Computed values

Compound  Symmetry  System  lab value  Theory  Remark  Result
CdI2-type magnesium chloride  -  atomically thin sheet, layer count 4  bulk MgCl2 (R-3m): band gap = 9.2 eV  HSE06@PBE  -  calculated energy band gap 7.09 eV
hexagonal diamond silicon  P6_3/mmc  -  band gap = 1.2 eV (4-layer polytype, optical transmission)  HSEsol  -  calculated energy band gap 0.92 eV
PbFI  -  point defect v_I⁰ in a sheet, 24-atom simulation cell, biaxially strained in-plane by +1.5%  -  GGA-PBE  doubtful  workfunction 3.79 eV
Sn2CSi5  Cm  -  -  GGA-PBEsol  -  unit-cell parameter a 7.667 Å; unit-cell parameter b 7.936 Å; c-axis lattice parameter 5.208 Å; D_calc 4.090 g/cm³; average nearest-neighbor distance 2.171 Å; average nearest-neighbor distance around C (CN = 4) 2.040 Å
SnSb  I-4m2  (100) surface, 9.1 Å film  -  GGA-PBE  -  surface energy σ 0.28 J m-2
HfZr3Pt4Ge4  P-43m  -  -  PET-OMat-S (machine-learned potential)  -  v_t (polycrystal) 2.308 km s⁻¹; Debye characteristic temperature from elastic data 284.4 K
AgCuIn4  -  (100) slab, thickness ≈ 10 Å, Pd substituted for the outermost In  -  GGA-PBEsol  -  average nearest-neighbor distance 2.587 Å; thickness between the outermost atoms 7.150 Å; separation between a replacement atom and the closest atom in the rest of the thin film 2.509 Å
rock-salt lead telluride  Fm-3m  point defect v_Pb⁰, lead-rich, 32 atoms/cell  -  r2SCAN+rVV10  doubtful: it includes the strain energy of another functional's geometry  E_form 2.43 eV
Ta2NbC3  I4/mmm  point defect B_C (next to 4 Nb and 2 Ta), 1 of 15 replaced  -  GGA-PBEsol  -  substitution energy 0.07 eV
HfTi3N4  P4/mmm  point defect v_N⁰ (next to 1 Hf and 5 Ti), 32 atoms per supercell  -  GGA-PBEsol  -  avg. 1NN radial relaxation around the defect (+ outward, − inward) 0.069 Å; maximum host-atom displacement 0.079 Å
Pt2Si3  P6_3/mmc  point defect Pt_Si⁰ (4-fold site), 30 atoms per supercell  -  GGA-PBE  -  density of states N(E) averaged over approximately E_F ± 0.4 eV 0.285 states/eV per atom
ZrSnSe4  C2/m  sheet, 1 layer  -  LDA  -  cleavage energy 0.22 J m-2
MoCrAl  I4mm  (110) surface, 4.4 Å film  -  GGA-PBE  doubtful  workfunction 4.69 eV
TiPdSi2  Pmn2_1  (010)-oriented surface, thickness t = 17.2 Å  -  r²SCAN  -  density of states N(E) averaged over approximately E_F ± 0.2 eV 0.480 states/eV per atom
La2BiO2  I4/mmm  Ba substituting for La, 1 in 10  -  GGA-PBEsol  -  unit-cell parameter a 4.048 Å; c-axis lattice parameter 14.43 Å; ⟨d_NN⟩ (dopant site, 4-fold coordination) 2.586 Å; volumetric strain based on volume per atom 3.748 %
beta-lithium phosphate  Pmn2_1  -  a = 6.115, b = 5.239, c = 4.855 Å (diffraction, on the paper's own axes)  GGA-PBE  -  unit-cell parameter a 6.148 Å; unit-cell parameter b 5.275 Å; c-axis lattice parameter 4.898 Å
Hf3Sn3O2  P-62m  -  -  MACE-MPA-0 (machine-learned potential)  -  VRH shear modulus G 47.72 GPa; Young's modulus (Voigt–Reuss–Hill average) 125.0 GPa; frequency of the highest optical mode at Γ in the computed cell 531.9 cm⁻¹; Poisson's ratio (Hill) 0.310; longitudinal sound speed in the polycrystalline material 4.256 km s⁻¹; v_t (polycrystal) 2.234 km s⁻¹
alpha-quartz GeO2  P3221  (0001) surface, 5.7 Å film  -  WC  -  ionization potential (IP) 8.11 eV
LuTe  P63/mmc  I substituting for Te, 25% I  -  GGA-PBEsol  -  unit-cell parameter a 3.884 Å; c-axis lattice parameter 8.059 Å; ⟨d_NN⟩ (dopant site, 6-fold coordination) 3.109 Å; volumetric strain based on volume per atom -0.519 %
NaIn  Fd-3m  (001)-oriented surface, thickness t = 5.6 Å  -  GGA-PBE  -  surface energy σ 0.42 J m-2
HZO  I4_1/a  (110)-oriented surface, thickness t = 3.6 Å  -  GGA-PBE  -  calculated energy band gap 3.71 eV
Pb2Si3C5  C2  -  -  GGA-PBE  -  calculated smallest direct gap 2.010 eV
Mg6SiSn2  Immm  (001)-oriented surface, thickness t = 14.0 Å  -  GGA-PBEsol  -  surface energy σ 0.70 J m-2
cubic potassium hexafluorochromate(IV)  Fm-3m  -  -  PBE+U  doubtful  density of states N(E) averaged over approximately E_F ± 0.4 eV 0.420 states/eV per atom; spin polarisation in the vicinity of the Fermi level 100 %